- Na2CaNI in P4/mmm, +3% uniaxial strain along [100]: DFT (PBE) lattice constant c 4.721 Å, density 3.170 g/cm³, mean distance to the nearest neighbour 2.630 Å, shortest distance from I to its first shell of neighbours 3.412 Å, longest distance from I to its first shell of neighbours 3.550 Å, mean transverse strain -0.526 %
- TaNb3N4 in P-6m2, -0.8% uniaxial strain along [11-20]: DFT (PBE) lattice constant c 11.18 Å, density 10.02 g/cm³, mean distance to the nearest neighbour 2.207 Å, shortest distance from Nb to its first shell of neighbours 2.206 Å, longest distance from Nb to its first shell of neighbours 2.225 Å, mean transverse strain 0.196 %
- TiBi2S6 in Fdd2, +1.5% biaxial strain in the (001) plane: DFT (PBE) (remark: doubtful) lattice constant c 20.46 Å, strain normal to the (001) plane -0.485 %
- Cu2ZnSnS4 in I-42m, +2.4% biaxial strain in the (100) plane: DFT (PBE) lattice constant c 11.22 Å, density 4.383 g/cm³, mean distance to the nearest neighbour 2.357 Å, shortest distance from Cu to its first shell of neighbours 2.330 Å, longest distance from Cu to its first shell of neighbours 2.335 Å [experiment: unstrained Cu2ZnSnS4 (I-42m): a = 5.434, c = 10.856 Å (single crystal, single-crystal diffraction); unstrained Cu2ZnSnS4 (kesterite, I-42m): density 4.567 g/cm³ (powder, X-ray density, X-ray diffraction)]
- InAlO3 in R32, -1% biaxial strain in the (10-10) plane: DFT (PBEsol) lattice constant c 13.45 Å, density 6.048 g/cm³, mean distance to the nearest neighbour 1.958 Å, shortest distance from In to its first shell of neighbours 2.059 Å, longest distance from In to its first shell of neighbours 2.295 Å, strain normal to the (10-10) plane 0.871 %
- Cd2InGaO5 in P63/mmc, -0.8% biaxial strain in the (10-10) plane: DFT (PBE) lattice constant c 24.06 Å, density 6.419 g/cm³, mean distance to the nearest neighbour 2.097 Å, shortest distance from O to its first shell of neighbours 1.949 Å, longest distance from O to its first shell of neighbours 2.278 Å, strain normal to the (10-10) plane 1.030 %
- ordered Hg$_{0.5}$Zn$_{0.5}$S in R3m, no. 160: DFT (PBEsol) (remark: doubtful) lattice constant c 19.66 Å
- CdS in P63mc, +1.5% biaxial strain in the (10-10) plane: DFT (PBEsol) lattice constant c 27.32 Å, density 4.774 g/cm³, mean distance to the nearest neighbour 2.533 Å, shortest distance from Cd to its first shell of neighbours 2.532 Å, longest distance from Cd to its first shell of neighbours 2.542 Å, strain normal to the (10-10) plane -1.671 % [experiment: unstrained CdS (greenockite, P63mc): density 4.8 g/cm³ (specific gravity of mineral)]
- TaNbCN in P4/mmm, no. 123, -2.4% equibiaxial strain in (100): r2SCAN meta-GGA lattice constant c 4.351 Å, density 11.71 g/cm³, mean distance to the nearest neighbour 2.175 Å, shortest distance from N to its first shell of neighbours 2.175 Å, longest distance from N to its first shell of neighbours 2.212 Å, strain normal to the (100) plane 2.048 %
- Pb$_2$CdH$_6$ in I4/mmm, no. 139: DFT (PBEsol) (remark: doubtful) lattice constant c 12.23 Å, mean distance from the Cd site to its 2 nearest neighbours 1.857 Å
- copper monosulfide in P6$_3$mc, no. 186: r2SCAN meta-GGA (remark: doubtful) lattice constant c 12.26 Å
- ordered Na$_{0.5}$Li$_{0.5}$BO$_2$ in I$\bar{4}$, no. 82, -1.2% strain applied along the [110] axis: DFT (PBE) lattice constant c 19.55 Å, density 2.965 g/cm³, mean distance to the nearest neighbour 1.653 Å, shortest distance from Li to its first shell of neighbours 2.067 Å, longest distance from Li to its first shell of neighbours 2.148 Å, mean transverse strain 0.406 %
- KFe$_2$BiAs in I4mm, no. 107, +0.75% equibiaxial strain in (100): DFT (PBEsol) lattice constant c 16.89 Å, density 6.793 g/cm³, mean distance to the nearest neighbour 2.607 Å, shortest distance from Fe to its first shell of neighbours 2.367 Å, longest distance from Fe to its first shell of neighbours 2.683 Å, strain normal to the (100) plane -1.823 %
- Sr2ZrRuO6 in I4/m, +1.2% uniaxial strain along [100]: DFT (PBEsol) lattice constant c 8.057 Å, density 5.988 g/cm³, mean distance to the nearest neighbour 2.110 Å, shortest distance from Ru to its first shell of neighbours 1.970 Å, longest distance from Ru to its first shell of neighbours 1.977 Å, mean transverse strain -0.352 %
- Sc2InHf2N5 in R-3m, +2% uniaxial strain along [11-20]: DFT (PBE) lattice constant c 43.31 Å, density 7.896 g/cm³, mean distance to the nearest neighbour 2.265 Å, shortest distance from Sc to its first shell of neighbours 2.258 Å, longest distance from Sc to its first shell of neighbours 2.298 Å, mean transverse strain -0.385 %
- TaSi$_3$C$_4$ in Pm, no. 6: DFT (PBEsol) (remark: doubtful) lattice constant c 7.454 Å
- ordered Sc$_{0.5}$Al$_{0.5}$N in P4/mmm, no. 123, +0.8% equibiaxial strain in (100): DFT (PBEsol) lattice constant c 4.344 Å, density 4.132 g/cm³, mean distance to the nearest neighbour 2.150 Å, shortest distance from Sc to its first shell of neighbours 2.150 Å, longest distance from Sc to its first shell of neighbours 2.172 Å, strain normal to the (100) plane -0.312 %
- CsPbBr2Cl in P4/mmm, -1.6% biaxial strain in the (100) plane: r2SCAN meta-GGA lattice constant c 5.568 Å, density 4.554 g/cm³, mean distance to the nearest neighbour 3.106 Å, shortest distance from Cl to its first shell of neighbours 2.784 Å, longest distance from Cl to its first shell of neighbours 2.784 Å, strain normal to the (100) plane 0.459 %
- γ-GaSe in R3m, -2% biaxial strain in the (0001) plane: r²SCAN+D3(BJ) (remark: doubtful) lattice constant c 24.34 Å, strain normal to the (0001) plane 1.050 % [experiment: unstrained GaSe (γ, R3m): a = 3.755, c = 23.92 Å]
- W$_2$TaReS$_8$ in P$\bar{6}$m2, no. 187, -1% strain applied along the [11$\bar{2}$0] axis: PBE+D3(BJ) lattice constant c 23.90 Å, density 7.792 g/cm³, mean distance to the nearest neighbour 2.412 Å, shortest distance from W to its first shell of neighbours 2.412 Å, longest distance from W to its first shell of neighbours 2.424 Å, mean transverse strain 0.213 %
- Mg$_2$TiSnO$_6$ in R3, no. 146, -1.2% equibiaxial strain in (10$\bar{1}$0): DFT (PBEsol) lattice constant c 13.80 Å, density 4.866 g/cm³, mean distance to the nearest neighbour 1.963 Å, shortest distance from Sn to its first shell of neighbours 2.005 Å, longest distance from Sn to its first shell of neighbours 2.167 Å, strain normal to the (10-10) plane 0.936 %
- Zr2Nb4C3N3 in P3m1, +2.4% biaxial strain in the (10-10) plane: DFT (PBE) lattice constant c 16.76 Å, density 7.422 g/cm³, mean distance to the nearest neighbour 2.224 Å, shortest distance from Zr to its first shell of neighbours 2.242 Å, longest distance from Zr to its first shell of neighbours 2.404 Å, strain normal to the (10-10) plane -1.375 %
- MgZnTe2 in R3m, -0.5% uniaxial strain along [11-20]: DFT (PBEsol) lattice constant c 21.87 Å, density 4.688 g/cm³, mean distance to the nearest neighbour 2.669 Å, shortest distance from Zn to its first shell of neighbours 2.632 Å, longest distance from Zn to its first shell of neighbours 2.675 Å, mean transverse strain 0.152 %
- nickel(II) oxide in P4$_2$/mmc, no. 131, +2% strain applied along the [100] axis: DFT (PBEsol) lattice constant c 4.928 Å, density 6.394 g/cm³, mean distance to the nearest neighbour 1.864 Å, shortest distance from Ni to its first shell of neighbours 1.860 Å, longest distance from Ni to its first shell of neighbours 1.874 Å, mean transverse strain -0.462 % [experiment: unstrained NiO (fcc, Fm-3m): density 6.72 g/cm³]